Simulation summary

compound; space group; system; experiment; method; theoretical band gap [eV]
manganese aluminum germanide; Pmmn, #59; spins parallel; MnAlGe (P4/nmm): band gap 0 eV (metallic, no gap); HSE06; 0.00
In2Al2NAs3; P3m1; -; -; HSE06; 0.00